formula	symmetry	system	experimental value	theory	remark	result
bismuth telluride	-	neutral Bi vacancy (V_{Bi}) in a sheet, 35-atom host supercell	-	DFT-HSE06	-	net spin moment of the cell 1 μB; largest spin moment on one atom 0.233 μB
trigonal Cd3Se2Te	P3m1	Sb substitutional on Se (Sb_{Se}) (site 1 of 4), 8.33% Sb doping	-	PBE+D3(BJ)	doubtful	net spin moment of the cell 0.001 μB; largest spin moment on one atom 0.000 μB
cubic ordered Ta0.5Nb0.5Co2	F-43m	-	-	DFT-PBE	-	density of states within about 0.4 eV of the Fermi level 1.451 states/eV per atom; spin polarisation near the Fermi level -7.10 %
In2Ga2AlP2As3	Cm	-	-	r²SCAN+D3(BJ)	doubtful: it includes the strain energy of another functional's geometry	formation energy -0.45 eV per atom
aluminum nitride	-	(10-10) slab, t_film = 10.8 Å	-	DFT-PBEsol	-	surface energy 2.31 J/m²
rhombohedral BaPb3	R-3m	(0001) slab, t_film = 5.7 Å	-	DFT-PBEsol	-	work function 2.71 eV
trigonal ordered Cd0.75Zn0.25Se0.5Te0.5	P3m1	-	-	PET-OMat-S+D3(BJ) (machine-learned potential)	-	formation energy -0.42 eV per atom
NiIr	P4/mmm	(110) surface, 7.5 Å film	-	DFT-PBE	-	mean distance to the nearest neighbour 2.550 Å; distance between the film's outermost nuclei 5.529 Å; shortest distance between two atoms 2.540 Å
trigonal Ni2In3	P-3m1	(0001) slab, t_film = 16.1 Å	-	DFT-r2SCAN	-	density of states within about 0.2 eV of the Fermi level 0.369 states/eV per atom
MgCdGe2As4	I-4	-	-	SCAN	-	mean electron effective mass 0.05 electron masses
tetragonal ordered Ba0.5Ca0.5WO4	I-4	-	-	DFT-r2SCAN	doubtful: it includes the strain energy of another functional's geometry	formation energy -2.84 eV per atom
Sb2Te3	R-3m	sheet, 2 layers	-	PET-OMat-S+D3(BJ) (machine-learned potential)	-	cleavage energy 0.39 J/m²
tetragonal ordered Hf0.5Zr0.5C	P4/mmm	(110) slab, t_film = 4.7 Å	-	DFT (LDA)	doubtful	density of states within about 0.2 eV of the Fermi level 0.087 states/eV per atom
monoclinic ordered SnPtS3.5Se0.5	Cm	2D sheet, number of layers: 2	-	PET-OMat-S+D3(BJ) (machine-learned potential)	-	cleavage energy 0.38 J/m²
WMo2	-	(010) film, about 9 Å thick ({110} on the underlying cubic axes), with Re for the outermost Mo	-	DFT-PBEsol	-	density of states within about 0.2 eV of the Fermi level 0.929 states/eV per atom
Al3GaO6	Cm	-	-	MACE-MPA-0+D3(BJ) (machine-learned potential)	-	energy of mixing from Ga2O3 and Al2O3 in the C2/m structure 16.62 meV/atom
1T-hafnium disulfide	-	at a (0001) biaxial strain of -1%	unstrained HfS2 (1T, CdI2-type, P-3m1): band gap = 1.99 eV (300 K, optical absorption)	DFT-HSE06	-	calculated widest gap near the Fermi level 1.591 eV; calculated gap between filled and empty levels 1.591 eV
orthorhombic ordered W0.5Mo1.5N	Imm2	-	-	MACE-MPA-0 (machine-learned potential)	-	formation energy -0.24 eV per atom
cubic Ca3MgF8	Pm-3m	-	-	DFT-PBEsol	-	static dielectric constant 9.8
monoclinic W2MoPtTe8	Pm	-	-	DFT-PBE	doubtful: it includes the strain energy of another functional's geometry	energy of mixing from WMoTe4 and WPtTe4 in the P21/m structure 45.16 meV/atom
t-zirconia	-	(100) slab, t_film = 7.2 Å	bulk ZrO2 (tetragonal, P42/nmc): band gap = 5.8 eV	PBE0@PBE	-	calculated band gap 6.16 eV
rhombohedral ordered Mg0.25Zn0.75Sn0.5Si0.5O3	R3	-	-	MACE-MPA-0+D3(BJ) (machine-learned potential)	-	volume 10.3 Å³ per atom
tetragonal ordered SrZr0.5Ti0.5O3	I4/m	-	-	rigid-ion Morse (force field)	-	volume 13.1 Å³ per atom
rhombohedral LaSbRu2O6	R3	N substitutional on O (N_{O}) (next to 2 Ru), 8.33% N doping	-	DFT-PBEsol	doubtful: the average over energy may be far from the value at the Fermi level itself, and can even change the other way	density of states within about 0.4 eV of the Fermi level 0.379 states/eV per atom
monoclinic Si2GeN4	P21/m	-	-	DFT-PBEsol	doubtful	formation energy -0.90 eV per atom
orthorhombic H2CrO2	Cmc21	2D sheet, number of layers: 2	-	LDA+U	not the ground state	ionization potential 3.45 eV
platinum	-	(110) slab, t_film = 8.4 Å	-	DFT (LDA)	-	density of states within about 0.2 eV of the Fermi level 2.080 states/eV per atom
rhombohedral ordered TiTa0.5Nb0.5C2	R3m	neutral Ti antisite on the Nb site (Ti_{Nb}), 32-atom host supercell, chemical potentials taken from the elemental phases	-	MACE-MPA-0 (machine-learned potential)	-	formation energy -0.78 eV
CdZnSeTe	R3m	(11-20) surface, 4.3 Å film	-	DFT-r2SCAN	-	ionization potential 5.81 eV
Zr8C3N5	Cmm2	-	-	rSCAN	-	density of states within about 0.4 eV of the Fermi level 0.252 states/eV per atom
cubic ordered InSb0.25As0.75	P-43m	neutral As vacancy (V_{As}), 32-atom host supercell	-	B3LYP	doubtful: the step to a band edge, which was taken from another method's bands, may not hold here	calculated widest gap near the Fermi level 0.271 eV; calculated gap between filled and empty levels 0.187 eV
trigonal ordered Mg0.25Cd0.25Zn0.5S	P3m1	neutral Cd vacancy (V_{Cd}), 32-atom host supercell, chemical potentials taken from the elemental phases	-	DFT-PBE	-	formation energy 3.66 eV